{"compound": "V2CuC", "space_group": "R3m", "method": "hybrid DFT (HSE06)", "density of states within about 0.2 eV of the Fermi level [states/eV per atom]": 0.615, "mean Fermi velocity [10⁵ m/s]": 3.425}
{"compound": "Cd1 Se2 Sn2 Te1", "space_group": "P3m1, no. 156", "method": "optB86b-vdW", "density of states within about 0.2 eV of the Fermi level [states/eV per atom]": 0.043}
{"compound": "Ir1 Ni1 Si2", "space_group": "Pmc21, no. 26", "method": "r2SCAN-L", "density of states within about 0.2 eV of the Fermi level [states/eV per atom]": 0.330}
{"compound": "Ag1 Al4 Cu2 Ir1", "space_group": "Cmm2, no. 35", "method": "hybrid DFT (HSE06)", "density of states within about 0.2 eV of the Fermi level [states/eV per atom]": 0.240}
{"compound": "Hf3 In1 Ti2", "space_group": "Cmmm, no. 65", "method": "BLYP", "density of states within about 0.2 eV of the Fermi level [states/eV per atom]": 1.271}
{"compound": "Al3 Ni2", "space_group": "Immm, no. 71", "system": "(100) in-plane biaxial strain of +2%", "method": "DFT (r2SCAN)", "density of states within about 0.2 eV of the Fermi level [states/eV per atom]": 0.419, "energy relative to the unstrained cell [meV/atom]": 8.072, "mean in-plane stress, positive in tension [GPa]": 4.849}
{"compound": "N1 Ta1 Zr3", "space_group": "Pm-3m, no. 221", "method": "HISS+SOC", "density of states within about 0.2 eV of the Fermi level [states/eV per atom]": 0.448}
{"compound": "Ga1 Rh2 Ta1", "space_group": "P4/mmm, no. 123", "system": "constrained to the VRh2Ga lattice", "method": "SOGGA", "density of states within about 0.2 eV of the Fermi level [states/eV per atom]": 0.416, "mean Fermi velocity [10⁵ m/s]": 6.895}
{"compound": "Cu6 Ga1 Ge1", "space_group": "P-6m2, no. 187", "system": "constrained to the Cu6SnGe lattice", "method": "hybrid DFT (HSE06)", "density of states within about 0.2 eV of the Fermi level [states/eV per atom]": 0.268}
{"compound": "C3 Ta2 W1 Zr1", "space_group": "R3m, no. 160", "method": "SCAN", "density of states within about 0.2 eV of the Fermi level [states/eV per atom]": 0.371}
{"compound": "Nb2GaC MAX phase", "space_group": "P63/mmc", "system": "-0.75% biaxial strain in the (0001) plane", "method": "r2SCAN+D3(BJ)-ATM+SOC", "density of states within about 0.2 eV of the Fermi level [states/eV per atom]": 0.405, "energy relative to the unstrained cell [meV/atom]": 1.351, "mean in-plane stress, positive in tension [GPa]": -2.202}
{"compound": "Cu4 In1 Mn1", "space_group": "F-43m, no. 216", "system": "+2% uniaxial deformation along [110]", "method": "DFT-PBEsol", "density of states within about 0.2 eV of the Fermi level [states/eV per atom]": 0.307, "spin polarisation near the Fermi level [%]": 40.17, "largest spin moment on one atom [μB]": 3.949, "energy relative to the unstrained cell [meV/atom]": 2.168, "uniaxial stress, positive in tension [GPa]": 2.635, "experiment": "unstrained Cu4 In1 Mn1 (P63mc): ordered moment 4.5 μB (for Mn, at 22 K, by neutron diffraction)"}
{"compound": "SrIrCuZn", "space_group": "R3m", "method": "DFT (r2SCAN)", "density of states within about 0.2 eV of the Fermi level [states/eV per atom]": 0.424, "mean Fermi velocity [10⁵ m/s]": 5.076}
{"compound": "ordered Zr1.5Hf0.5Cu", "space_group": "P4/mmm, no. 123", "method": "optPBE-vdW", "density of states within about 0.2 eV of the Fermi level [states/eV per atom]": 1.073}
{"compound": "Al2 Cu1 Ru1", "space_group": "Fm-3m, no. 225", "system": "constrained to the Ti2RuCu lattice", "method": "DFT-PBEsol", "density of states within about 0.2 eV of the Fermi level [states/eV per atom]": 0.434, "mean Fermi velocity [10⁵ m/s]": 6.536, "Drude plasma energy (mean over directions) [eV]": 6.131, "resistivity times mean free path, ρλ (mean over directions) [10⁻¹⁶ Ω m²]": 9.374}
{"compound": "Ba3BiO", "space_group": "Pm-3m", "method": "DFT-PBEsol", "density of states within about 0.2 eV of the Fermi level [states/eV per atom]": 0.513, "shear modulus (Hill average) [GPa]": 24.78, "Young's modulus (Hill average) [GPa]": 62.17, "elastic constant C11 [GPa]": 77.57, "elastic constant C12 [GPa]": 24.55, "elastic constant C44 [GPa]": 23.69}
{"compound": "Co2 Ru1 Si2", "space_group": "I4/mmm, no. 139", "method": "DFT (LDA)", "density of states within about 0.2 eV of the Fermi level [states/eV per atom]": 1.264}
{"compound": "Ba2TiMnSe6", "space_group": "P-3m1", "system": "+1.5% biaxial strain in the (0001) plane", "method": "DFT (r2SCAN)", "remark": "not the ground state", "density of states within about 0.2 eV of the Fermi level [states/eV per atom]": 0.196, "spin polarisation near the Fermi level [%]": 35.48, "largest spin moment on one atom [μB]": 3.283, "energy relative to the unstrained cell [meV/atom]": 3.222, "mean in-plane stress, positive in tension [GPa]": 1.308}
{"compound": "Au1 Ca2 Zn3", "space_group": "R-3m, no. 166", "method": "r2SCAN-L", "density of states within about 0.2 eV of the Fermi level [states/eV per atom]": 0.509}
{"compound": "Au5 Pt1", "space_group": "Cmmm, no. 65", "system": "(100) in-plane biaxial strain of -1.2%", "method": "r2SCAN+SOC", "density of states within about 0.2 eV of the Fermi level [states/eV per atom]": 0.300, "energy relative to the unstrained cell [meV/atom]": 1.933, "mean in-plane stress, positive in tension [GPa]": -1.707}
{"compound": "C1 Ga1 Sc3", "space_group": "P63/mmc, no. 194", "system": "constrained to the Sc3GaO lattice", "method": "r2SCAN+D3(BJ)", "remark": "doubtful", "density of states within about 0.2 eV of the Fermi level [states/eV per atom]": 0.318}
{"compound": "WC-type niobium mononitride", "system": "sheared by +4.5% between the [11-20] and [1-100] axes", "method": "OFR2", "density of states within about 0.2 eV of the Fermi level [states/eV per atom]": 0.091, "resistivity times mean free path, ρλ (mean over directions) [10⁻¹⁶ Ω m²]": 68.54, "energy relative to the unstrained cell [meV/atom]": 13.31, "shear stress [GPa]": 8.764}
{"compound": "Ag1 In2 Sc3", "space_group": "P4/mmm, no. 123", "method": "LAK", "density of states within about 0.2 eV of the Fermi level [states/eV per atom]": 0.709}
{"compound": "Ag1 Hf2 Pd1", "space_group": "Fm-3m, no. 225", "method": "DFT-PBEsol", "density of states within about 0.2 eV of the Fermi level [states/eV per atom]": 1.066, "mean Fermi velocity [10⁵ m/s]": 3.893}